Computed values

Formula; Space group; Case; Theory; Calculated bandgap [eV]; observed
beta-Hg3K2Ge2S8; -; -; GGA-PBEsol; 1.4; band gap = 2.7 eV (monoclinic)
tetragonal Ti2HfPb3O9; P4/mmm; -; B3LYP; 3.2; -
orthorhombic ordered W0.75Mo0.25S2; Imm2; (010) plane strained biaxially by +1%; PBE+D3(BJ); 0.8; W0.75Mo0.25S2 (alloy, P63/mmc): band gap = 2.27 eV (1 layer, 300 K, scanning tunnelling spectroscopy)
trigonal PdNi; P-3m1; -2.25% uniaxial strain parallel to [1-100]; GGA-PBE; 0.0; -
tetragonal Co3Ru3WTa; P4mm; (001) plane strained biaxially by -0.75%; revTPSS; 0.0; -
La3Ti2N3O4; I-4m2; -1.5% uniaxial strain along [001], other dimensions held; GGA-PBEsol; 0.9; -
orthorhombic GeSi2; Imma; P = 1.5 GPa; GGA-PBEsol; 0.4; -
orthorhombic Sn2CSi5; Cmm2; -2% uniaxial strain parallel to [100]; DFT-LDA; 0.0; -
orthorhombic tridymite (silicon dioxide); C222_1; -; PBE0; 8.1; SiO2 (phase not stated): band gap = 9.0 eV (indirect)
trigonal HfSSe; P3m1; uniaxial ε_[0001] = -4.5%, ε⊥ = 0; HSE06@PBE; 1.1; -
B2PN; -; sheet, in-plane εxx = εyy = -3%; WC; 1.4; -
hexagonal AgCs3O; P6_3/mmc; -; DFT-LDA; 1.5; -